Calculated properties

formula, symmetry, system, method, remark, volume per atom [Å³/atom], experiment
tin selenide, Fmm2, P = 2 GPa, rev-vdW-DF2, -, 27.2, SnSe (Fm-3m) at ambient pressure: volume 27.27 Å³/atom (diffraction)
CdCs2Br, Cmcm, -, r²SCAN, doubtful: two programs disagree under PBEsol, 52.6, -
Mo6Ta, R-3m, -, r²SCAN+SOC, -, 15.9, -
Cu2CaSi, R-3m, -, optB88-vdW, -, 18.1, -
TaVGe2Si2, Amm2, -, LDA, -, 14.2, -
AlGa3AsSb3, Pmm2, -, r²SCAN, -, 27.3, -
SnPb4STe4, R-3m, -, PET-OMat-S (machine-learned potential), -, 33.1, -
CoGa2, P4/mmm, +1% biaxial strain in the (110) plane, rev-vdW-DF2, -, 15.0, -
PbSi3Ge4, R3m, biaxially strained by -2.25% in the (0001) plane, PET-MAD-S 1.6 (machine-learned potential), -, 23.0, -
Pt, Fm-3m, +3% uniaxial strain along [111], SCAN+rVV10, -, 14.8, unstrained Pt (Fm-3m): volume 15.09 Å³/atom (diffraction)
CuAgIn2Se4, I-4, -, rev-vdW-DF2, -, 26.6, -
PtSiP2, P-4m2, -, PET-OMat-S (machine-learned potential), -, 18.6, -